| Formula | Space group | System | observed | Method | Remark | Result |
|---|---|---|---|---|---|---|
| HfPt$_{2}$Te$_{6}$ | R$\bar{3}$, no. 148 | - | - | rVV10 | - | ΔH$_{f}$ -0.38 eV per atom |
| gold | Fm$\bar{3}$m, no. 225 | under uniaxial strain of +0.75% in the [111] direction | unstrained Au (Fm-3m): plasma energy 8.89 eV (Drude fit to optical data), plasma energy 9.03 eV (Drude fit by eye to infrared optical constants), plasma energy 9.1 eV (Drude plasma energy) | WC | - | average DOS within approximately ±0.2 eV of the Fermi level 0.279 states/eV per atom; mean carrier speed at the Fermi energy 13.74 10⁵ m/s; ħω_p (directional average) 9.010 eV; basal-plane Drude plasma energy ħω_p 9.030 eV; bare c-axis plasma frequency ω$_{p}$,c 8.968 eV; bulk resistivity × MFP, directional mean 8.463 10⁻¹⁶ Ω m² |
| CdHg$_{3}$Se$_{2}$STe | Cm, no. 8 | - | - | HSE12+SOC | - | volume per atom 29.4 Å^3/atom |
| HfZrS$_{2}$Se$_{2}$ | C2/m, no. 12 | constrained to the HfVS$_{2}$Se$_{2}$ lattice | - | rVV10 | without LO-TO splitting | highest phonon wavenumber at q = 0 (without LO–TO splitting) 319 cm⁻¹ |
| RuPSe | P2$_{1}$/c, no. 14 | 9 GPa | - | PET-MAD-S 1.6 (machine-learned potential) | - | volume per atom 15.6 Å^3/atom |
| AlBP$_{2}$ | P$\bar{4}$m2, no. 115 | biaxial ε$_{∥}$ = +1%, (001) plane | - | r2SCAN meta-GGA | - | softest optical mode frequency at q = 0 (negative if unstable) 204.2 cm⁻¹; direction-averaged lattice contribution to the thermal conductivity at room temperature 84.38 W/mK; phonon thermal conductivity κ$_{ph}$ in the plane normal to c at room temperature 90.00 W/mK; lattice thermal conductivity in the c direction at room temperature 73.15 W/mK; average κ$_{L}$ at room temperature (isotopically pure) 85.76 W/mK |
| rhombohedral YRhF6 | R-3, #148 | - | - | DFT (PBEsol) | doubtful | ν$_{VRH}$ -0.064; harmonic average of the effective mass of holes over crystal directions 4.699 m₀ |
| Pd$_{5}$SnSe$_{2}$ | I4/mmm, no. 139 | - | - | HSE06+D3(BJ) | - | theoretical VBM–CBM gap 0.00 eV |
| Mg2Si | Fm-3m | - | volume 21.22 Å³/atom (diffraction) | PBEsol+D3(BJ) | - | volume per atom 20.3 Å^3/atom |
| KLi$_{2}$Sb | Pmmn, no. 59 | - | - | PET-OMAD-S+D3(BJ) (machine-learned potential) | - | bulk modulus B$_{0}$ 21 GPa |
| Zr2MoPt | Fm-3m | - | - | SevenNet-l3i5 (machine-learned potential) | - | bulk modulus B$_{0}$ 186 GPa |
| Ag2SiTe3 | Cmc21 | - | - | DFT (PBEsol) | without LO-TO splitting | highest phonon wavenumber at q = 0 (without LO–TO splitting) 360 cm⁻¹ |
| K4ZnSb2 | R-3m | - | - | SCAN+rVV10 | - | theoretical VBM–CBM gap 1.24 eV |
| VMo$_{3}$Ga$_{2}$C$_{2}$ | P3m1, no. 156 | - | - | SevenNet-l3i5 (machine-learned potential) | - | single-crystal elastic constant C44 68.75 GPa; ν$_{VRH}$ 0.359; longitudinal sound speed in the polycrystalline material 5.750 km/s; shear sound speed (polycrystalline) 2.699 km/s; θ$_{D}$ from the mean sound velocity 383.0 K |
| Nb5Ru | P4/mmm | +1.6% uniaxial strain along [100] | - | DFT (PBEsol) | - | volume per atom 16.9 Å^3/atom |
| Al$_{2}$Se$_{5}$ | I4/m, no. 87 | - | - | r2SCAN meta-GGA | - | volume per atom 25.2 Å^3/atom |
| ScMnNiRh | Pmmm, no. 47 | - | - | r2SCAN meta-GGA | - | calculated density 7.449 g/cm3; average distance from each atom to its closest neighbor 2.645 Å; mean interatomic distance between rhodium and its 8 nearest neighbouring atoms 2.671 Å; mean interatomic distance between nickel and its 8 nearest neighbouring atoms 2.671 Å |
| SrCaNBr | R$\bar{3}$m, no. 166 | - | - | DFT-LDA | - | volume per atom 21.0 Å^3/atom |
| InGaPSb | Pmm2, no. 25 | - | - | r2SCAN meta-GGA | - | softest optical mode frequency at q = 0 (negative if unstable) 32.44 cm⁻¹ |
| Rb3Na2I5 | Immm | - | - | DFT-LDA | - | theoretical VBM–CBM gap 3.03 eV |
| Al$_{3}$NPAs | Imm2, no. 44 | 10 GPa | - | DFT-LDA | - | volume per atom 15.4 Å^3/atom |
| Ga$_{4}$AlP$_{4}$As | Imm2, no. 44 | - | - | rMS-RPBEl | - | volume per atom 21.3 Å^3/atom |
| Sn$_{2}$GeSiO$_{8}$ | Cmmm, no. 65 | - | - | DFT (PBEsol) | without LO-TO splitting | highest phonon wavenumber at q = 0 (without LO–TO splitting) 801 cm⁻¹ |
| Sn4SSe3 | R-3m | - | - | rev-vdW-DF2 | - | volume per atom 27.7 Å^3/atom |
| Mg3CdO4 | R-3m | - | - | r2SCAN meta-GGA | - | calculated density 5.067 g/cm3; average distance from each atom to its closest neighbor 2.141 Å; length of lattice vector a 3.049 Å; cell length c 30.45 Å; Cd-site bond length averaged over the 6 nearest neighbours 2.328 Å |
| CoIrNi$_{4}$Cu$_{2}$ | I4/mmm, no. 139 | - | - | PET-OMat-S (machine-learned potential) | - | volume per atom 11.6 Å^3/atom |
| Ag3Al5 | Amm2 | - | - | r2SCAN meta-GGA | - | bulk resistivity at room temperature 10.0 micro-ohm cm |
| Zr2VAuN | P4/mmm | - | - | MACE-MPA-0 (machine-learned potential) | - | bulk modulus B$_{0}$ 143 GPa |
| TiSn2S4Se2 | P-3m1 | - | - | rVV10 | - | volume per atom 23.5 Å^3/atom |
| LiTiPdGa | F$\bar{4}$3m, no. 216 | - | - | SOGGA | - | bulk modulus B$_{0}$ 133 GPa |
| Zr$_{2}$SnS$_{5}$Se | P3m1, no. 156 | - | - | SevenNet-0+D3(BJ) (machine-learned potential) | - | softest optical mode frequency at q = 0 (negative if unstable) 27.16 cm⁻¹ |
| Sn3GeO8 | Immm | - | - | r²SCAN+D3(BJ) | - | direction-averaged optical dielectric constant 4.148; polarization-averaged long-wavelength refractive index 2.037 |